Computed values

r²SCAN predicts that TiAl3-type TaPd$_3$ has an average volume per atom of 15.3 Å³ per atom. Experiment gives it a volume of 15.01 Å³/atom (diffraction).

r2SCAN+D4 gives spinel ZnGa$_2$O$_4$ (remark: the highest of several) a Γ-point LO phonon wavenumber of 676 1/cm.